According to DFT-HSE06, CuGaI4 (I-4) has a calculated smallest direct band-gap energy E_g,dir of 2.91 eV.
At the DFT-HSE06 level, silver hydrosulfide (P2_13, no. 198) shows a calculated smallest direct band-gap energy E_g,dir of 3.03 eV.
According to r2SCAN+U, CoFeGaO4 (Imma, no. 74) has a calculated smallest direct band-gap energy E_g,dir of 1.76 eV.
At the DFT-HSE06 level, orthorhombic zinc silicon nitride shows a calculated smallest direct band-gap energy E_g,dir of 5.16 eV, a ρ_calc of 4.90 g/cm3 and a ΔE vs. competing phases of -184 meV per atom.
At the HSEsol level, CsSrBi (P4/nmm, no. 129) shows a calculated smallest direct band-gap energy E_g,dir of 1.41 eV, a ρ_calc of 4.89 g/cm3 and a ΔE vs. competing phases of -56 meV per atom.
According to DFT-HSE06, Ba2TiPoO6 (R3m, no. 160) has a calculated smallest direct band-gap energy E_g,dir of 3.81 eV, a ρ_calc of 6.99 g/cm3 and a ΔE vs. competing phases of 26 meV per atom.
At the DFT-HSE06 level, Os2TiSn (Fm-3m, no. 225) shows a calculated smallest direct band-gap energy E_g,dir of 1.34 eV.
At the r2SCAN+rVV10 level, alpha-aluminum oxide (R-3c, no. 167) shows a calculated smallest direct band-gap energy E_g,dir of 7.15 eV. Measurements on it find a band gap of 9.0 eV.